* AsB2In2N3 in Imm2, No. 44: r2SCAN (remark: doubtful: the gap is so narrow that the bands may be crossed or inverted) calculated VBM–CBM gap 0.1 eV
* AgPt6Zr in P4/mmm, No. 123, -2.4% (001) biaxial strain: HSE06 calculated VBM–CBM gap 0.0 eV
* CrRh3 in Pm-3m, No. 221: LDA calculated VBM–CBM gap 0.0 eV
* Lu3O8 in P-62m, No. 189: PBEsol+SOC calculated VBM–CBM gap 0.0 eV
* CoNi7 in Fm-3m, No. 225: HSE06 calculated VBM–CBM gap 0.0 eV
* CuGePSe in R3m, No. 160: HSE06 calculated VBM–CBM gap 0.0 eV
* CaIrO3-type magnesium metagermanate, +2% equibiaxial strain in (100), other strain components zero: HSE06 calculated VBM–CBM gap 4.4 eV [experiment: unstrained MgGeO3 (Pbca): optical gap 5.68 eV (polycrystal, 295 K, diffuse reflectance)]
* ordered In0.6Al0.4P in C2/m, No. 12, +2.4% (001) biaxial strain: HSE06 calculated VBM–CBM gap 0.0 eV [experiment: In0.6Al0.4P (alloy, P63mc): band gap 2.23 eV (nanostructure, 300 K, photoluminescence)]
* ordered Sn0.0625Ge0.875Si0.0625 in P3m1, No. 156: GFN1-xTB (tight binding) calculated VBM–CBM gap 0.0 eV
* Co2W in C2/m, No. 12, external pressure of 3 GPa: PBEsol calculated VBM–CBM gap 0.0 eV
* PtSe4Ta in P-3m1, No. 164: rev-vdW-DF2 calculated VBM–CBM gap 0.0 eV
* AlInSeTe3Zn in P1, No. 1: r2SCANh calculated VBM–CBM gap 2.0 eV
* AlPSiS in P3m1: DD-RSH-CAM calculated VBM–CBM gap 2.0 eV
* CH5NS2 in Pc, No. 7, external pressure of 4 GPa: HSE06+D3 calculated VBM–CBM gap 2.2 eV
* Mg7Zn in P-6m2: HSE06 calculated VBM–CBM gap 0.0 eV
* BGa4N2P3 in R3m, No. 160: r2SCAN calculated VBM–CBM gap 0.0 eV
* Ag2Co2In3Sb3 in P3m1, No. 156, -1.2% uniaxial strain parallel to [1-100]: r2SCAN+SOC calculated VBM–CBM gap 0.0 eV
* δ-AuSn, +2% equibiaxial strain in (0001), other strain components zero: HSE06 calculated VBM–CBM gap 0.0 eV [experiment: unstrained AuSn (B8_1, P63/mmc): band gap 0 eV (a metal, no gap)]
* F3Ga2 in C2/m, No. 12: PBEsol0 calculated VBM–CBM gap 3.8 eV
* ordered ZnS0.5Se0.5 in Pmn2_1, No. 31: HSE06@PBE calculated VBM–CBM gap 2.7 eV
* Al2GaP3 in Cc, No. 9, +2% uniaxial strain parallel to [100]: DD-PBE0 calculated VBM–CBM gap 2.1 eV
* FLiO2Se in P2_1/m, No. 11: HSE06 calculated VBM–CBM gap 4.9 eV
* tin(II) selenide in I4/m, No. 87, +0.8% (001) biaxial strain: HSE06 calculated VBM–CBM gap 1.7 eV [experiment: unstrained SnSe (orthorhombic GeS type, Pnma): band gap 0.9 eV]
* BaGeAs2O8 in C2/m, +1.6% biaxial strain in the (001) plane: HSE12 calculated VBM–CBM gap 5.3 eV
* Mg3Ag2P2S in P4/mmm, at 12 GPa: PBEsol calculated VBM–CBM gap 0.0 eV
* tetragonal molybdenum monoboride, -3% uniaxial strain parallel to [001]: r2SCAN calculated VBM–CBM gap 0.0 eV [experiment: unstrained MoB (α, I41/amd): band gap 0 eV (metallic, no gap)]
* Cs2I6LiY in Fm-3m, No. 225: mBJ calculated VBM–CBM gap 3.6 eV
* CmCl3 in P6_3/m, No. 176: PBEsol+U calculated VBM–CBM gap 4.1 eV
* O4PbSnSr in Cmcm, No. 63: GW (G₀W₀@r2SCAN) calculated VBM–CBM gap 4.0 eV
* In4NAs2Sb in R3m: optB88-vdW calculated VBM–CBM gap 0.0 eV
* zirconium mononitride in P-62m, No. 189: HSE06 calculated VBM–CBM gap 0.0 eV [experiment: ZrN (NaCl type, Fm-3m): band gap 0 eV (a metal, no gap)]
* CuAlTe2 in Pmm2: PBE0 calculated VBM–CBM gap 2.3 eV [experiment: CuAlTe2 (chalcopyrite, I-42d): band gap 2.06 eV (300 K)]